First-principles data

Within r2SCAN, the (110) facet of V₄CrMn₃ in P4/mmm (8.0 Å film) is found to have a surface energy of 3.43 J/m2.

Within vdW-DF-C09, the (001) facet of Mn₆FeCo₅ in Immm (11.9 Å film) is found to have a magnetic moment of 1.85 Bohr magnetons per atom.

Within HSE06, Lu_{Mg} in chalcopyrite magnesium silicon arsenide in I4̄2d (1 in 16) is found to have a computed HOMO-LUMO gap of 0.000 eV.

Within BEEF-vdW, Ca₂Ag₂CoO₂S₂ in I4/mmm is found to have a magnetic moment of 0.21 Bohr magnetons per atom.

Within HSE06, Zr_{V} in MgVO₂ in I4₁/amd (1 in 8) is found to have a computed maximum bandgap in the neighbourhood of the Fermi energy of 1.089 eV, a computed HOMO-LUMO gap of 1.089 eV, a net μ_spin per cell of 1 μ_B and a largest atomic spin magnetic moment of 2.381 μ_B.

Cs₄CaF₅ in I4/m was studied in r2SCAN, where its cell length a equals 11.31 Å, its cell parameter along the c axis equals 4.504 Å, its D_calc equals 3.845 g/cm^3, its mean NN distance equals 2.580 Å and its shortest interatomic distance equals 2.252 Å.

Within PET-OMat-S (machine-learned potential), V_{In}⁰ in InGaB₂N₄ in I4̄2m (32-atom cell, from the pure elements) is found to have an E_f of 2.65 eV.

V_{Al}⁰ (site 1 of 3) in Ca₂Pt₃CuAl₄ in P4̄m2 (30-atom cell) was studied in vdW-DF3-opt1, where its DOS within ~0.4 eV of EF equals 0.474 states/eV per atom.

Within MACE-MPA-0 (machine-learned potential), the (11-20) surface of La2AsSb in P63/mmc (6.6 Å film) is found to have a surface energy of 0.87 J/m2.

CaYPt4Sn2 in P-6m2 was studied in LDA, where its DOS within ~0.4 eV of EF equals 0.489 states/eV per atom.

The (100) facet of BaAg₄Sb₂ in P4₂/mnm (8.5 Å film) was studied in HSE06 (remark: doubtful: it includes the strain energy of another functional's geometry), where its surface energy equals 0.53 J/m2.

Within SevenNet-0 (machine-learned potential), the (110) surface of Rh4Co in I4/m (4.2 Å film) is found to have a surface energy of 2.13 J/m2.

The (101) surface of Ta2Ru3Al in P4/mmm (11.8 Å film) was studied in optB88-vdW, where its computed bandgap energy equals 0.00 eV.

rocksalt plutonium monophosphide was studied in SevenNet-0 (machine-learned potential), where its cell volume per atom equals 22.8 Å^3/atom. Experimentally, it has a volume of 22.71 Å³/atom (diffraction).

Within HSE06, V_{Pb}⁰ (site 1 of 4) in Pb₇S₂Se₂Te₃ in C2/m (42-atom cell, from the pure elements) (remark: doubtful: it includes the strain energy of another functional's geometry) is found to have an E_f of 2.50 eV.

Within HSE06, Bi_{As} (next to 4 Ga) in In₂Ga₂BAs₅ in I4̄m2 (1 in 25) is found to have a computed maximum bandgap in the neighbourhood of the Fermi energy of 0.470 eV and a computed HOMO-LUMO gap of 0.470 eV.

The (112̄0) facet of corundum-type vanadium trioxide (7.2 Å film) was studied in r2SCAN (remark: doubtful), where its WF equals 4.32 eV. In the lab, V2O3 (R-3c) shows a work function of 4.9 eV (average for clean surface).

ScZn2 in P6/mmm was studied in r2SCAN, where its DOS within ~0.4 eV of EF equals 0.605 states/eV per atom.

V_{O}⁰ (site 3 of 6) in LiH₃Se₂O₆ in Pc (48-atom cell, from the pure elements) was studied in r2SCAN+D4, where its E_f equals 2.29 eV.

Within PET-OMAD-S+D3(BJ) (machine-learned potential), a neutral As-on-P antisite (site 4 of 5) in In6GaP5As2 in Cm (42-atom cell, from the pure elements) is found to have an E_f of 0.13 eV.

The (010) surface of Sn5GeSe6 in C2/m (18.7 Å film) was studied in r2SCAN, where its WF equals 4.18 eV.

S substituting for Cl (site 2 of 2) in NiCl2 in P63mc (1 in 16) was studied in PBEsol+DMFT, where its largest long-lived d-shell local moment in the paramagnetic state equals 1.869 μ_B and its largest instantaneous d-shell moment m_inst equals 1.906 μ_B.

Within r2SCAN, Mo substituting for Ta in TaNbW6 in P4/mmm (1 in 4) is found to have a DOS within ~0.4 eV of EF of 0.381 states/eV per atom.

Within r2SCAN, Zn_{Bi} in trirutile-type MgBi₂O₆ (1 in 8) is found to have a cell length a of 4.829 Å, a cell parameter along the c axis of 9.692 Å, a ⟨dNN⟩ (dopant site, 6-fold coordination) of 2.034 Å and an atomic volume change ΔΩ/Ω0 of -1.264 %.